{"formula": "cubic LuNiZn4", "sg": "F-43m", "xc": "rMS-RPBEl", "DOS within ~0.2 eV of EF [states/eV per atom]": 0.600}
{"formula": "cubic TiCr2", "sg": "Fd-3m", "case": "uniaxial strain ε = -1.2% along [111]", "xc": "GGA-PBEsol", "remark": "doubtful: the k-mesh, or the interpolation on it, may be too coarse", "DOS within ~0.2 eV of EF [states/eV per atom]": 0.545}
{"formula": "LaLuCu2O5", "sg": "Cm", "case": "+2.4% uniaxial strain along [010]", "xc": "r2SCAN meta-GGA", "DOS within ~0.2 eV of EF [states/eV per atom]": 0.265, "strain energy [meV atom⁻¹]": 3.747, "uniaxial tensile stress (negative in compression) [GPa]": 3.909}
{"formula": "rhombohedral ScRh4In3", "sg": "R-3m", "case": "shear strain of +2.25% between the [1-100] and [0001] directions", "xc": "GGA-PBEsol", "remark": "doubtful: the average over energy may be far from the value at the Fermi level itself, and can even change the other way", "DOS within ~0.2 eV of EF [states/eV per atom]": 0.498}
{"formula": "Fe4Ir2GaGe", "sg": "P-4m2", "xc": "HSEsol", "DOS within ~0.2 eV of EF [states/eV per atom]": 0.287, "spin polarisation of the electronic states near the Fermi level [%]": 5.13, "largest local spin magnetic moment μ_spin [Bohr magnetons]": 3.320}
{"formula": "hexagonal MnRuP", "sg": "P-62m", "xc": "HSE12s", "remark": "not the ground state", "DOS within ~0.2 eV of EF [states/eV per atom]": 0.216, "spin polarisation of the electronic states near the Fermi level [%]": 12.00, "largest local spin magnetic moment μ_spin [Bohr magnetons]": 4.323}
{"formula": "cubic La2FeAlSe6", "sg": "Fm-3m", "xc": "GGA-PBEsol", "DOS within ~0.2 eV of EF [states/eV per atom]": 0.628, "spin polarisation of the electronic states near the Fermi level [%]": -68.18, "largest local spin magnetic moment μ_spin [Bohr magnetons]": 2.047}
{"formula": "monoclinic cobalt monosilicide (CoSi)", "sg": "C2/m", "xc": "HSE06 hybrid DFT", "DOS within ~0.2 eV of EF [states/eV per atom]": 0.302}
{"formula": "orthorhombic MnFe3P4", "sg": "Pmm2", "xc": "mBEEF", "DOS within ~0.2 eV of EF [states/eV per atom]": 0.664}
{"formula": "monoclinic Hf2WAl2Ga", "sg": "C2/m", "case": "shear strain of +4.5% between the [001] and [010] directions", "xc": "HISS+SOC", "DOS within ~0.2 eV of EF [states/eV per atom]": 0.422, "strain energy [meV atom⁻¹]": 11.56, "shear stress [GPa]": 4.793}
{"formula": "tetragonal SrEuAu4Sn4", "sg": "P4mm", "xc": "r2SCAN meta-GGA", "remark": "doubtful", "DOS within ~0.2 eV of EF [states/eV per atom]": 0.662}
{"formula": "SrRuO3", "sg": "Imma", "xc": "r2SCAN meta-GGA", "DOS within ~0.2 eV of EF [states/eV per atom]": 0.243, "spin polarisation of the electronic states near the Fermi level [%]": -98.47, "largest local spin magnetic moment μ_spin [Bohr magnetons]": 1.427, "experiment": "SrRuO3 (perovskite, Pnma): ordered moment 1.4 μB (for Ru, neutron diffraction)"}
{"formula": "tetragonal Ti4TaC5", "sg": "I4/m", "xc": "r2SCAN meta-GGA", "DOS within ~0.2 eV of EF [states/eV per atom]": 0.199, "G_Hill [GPa]": 210.6, "VRH Young's modulus [GPa]": 504.8, "elastic stiffness coefficient c11 [GPa]": 563.9, "elastic stiffness coefficient c12 [GPa]": 137.0, "elastic stiffness coefficient c13 [GPa]": 134.8}
{"formula": "C38-type manganese aluminum germanide", "case": "-2.25% biaxial strain parallel to (001), zero out-of-plane strain", "xc": "r2SCAN meta-GGA", "DOS within ~0.2 eV of EF [states/eV per atom]": 0.296, "spin polarisation of the electronic states near the Fermi level [%]": 28.36, "largest local spin magnetic moment μ_spin [Bohr magnetons]": 2.202, "experiment": "unstrained MnAlGe (P4/nmm): ordered moment 1.4 μB (powder, for Mn, neutron diffraction)"}
{"formula": "hexagonal ScTiPt", "sg": "P-62m", "xc": "WC", "DOS within ~0.2 eV of EF [states/eV per atom]": 0.767}
{"formula": "tetragonal PbTe3", "sg": "P4/nmm", "xc": "r2SCAN meta-GGA", "DOS within ~0.2 eV of EF [states/eV per atom]": 0.472}